- MgNiSi (P4/nmm), point defect Al(Ni), 1 in 8: r2SCAN+rVV10 DOS within ~0.4 eV of EF 0.446 states/eV per atom
- HfTiN2 (R-3m): r²SCAN mean atomic volume 10.6 Å³ per atom
- Ga3AlN4 (R3m), point defect S(N) (site 4 of 4), 1 in 16: vdW-DF-cx computed largest Eg near the Fermi energy 1.561 eV, computed energy gap between occupied and unoccupied states 0.000 eV; vs experimental value: Ga3AlN4 (alloy, P63mc): band gap = 3.95 eV (film, 106 nm, 300 K, spectroscopic ellipsometry)
- Ni2SnSb (P-6m2): MACE-MPA-0 (machine-learned potential) (remark: without LO-TO splitting) highest phonon wavenumber at q = 0 (without LO–TO splitting) 241 1/cm
- MgAgInSe3 (Cm), (010) surface, 6.4 Å film: GGA-PBEsol surface formation energy 0.40 J/m^2
- ScPb2BiO6 (P21/c), (010) surface, 5.8 Å film: HSE electron affinity χ 3.00 eV
- PbSn4S5 (I4), (100) surface, 18.3 Å film: AM05 ionisation energy 4.44 eV
- Cd4SeSPo2 (I-4): HSE electron band mass 0.06 m₀
- MgS2 (Pa-3): GGA-PBEsol mean atomic volume 18.6 Å³ per atom
- V4CoNi4 (I4/mmm): PET-OMat-S (machine-learned potential) mean atomic volume 11.7 Å³ per atom
- LaHfSbO6 (P312), (11-20) surface, 10.8 Å film: HSE mean distance to the closest neighbouring atom 2.002 Å, slab thickness d between the centres of the outermost atoms 9.855 Å, separation of the closest pair of atoms 1.888 Å
- La2Ir4NiGe3 (P-4m2), point defect Pt(Ir) (site 2 of 3), 1 in 12: GGA-PBEsol DOS within ~0.4 eV of EF 0.658 states/eV per atom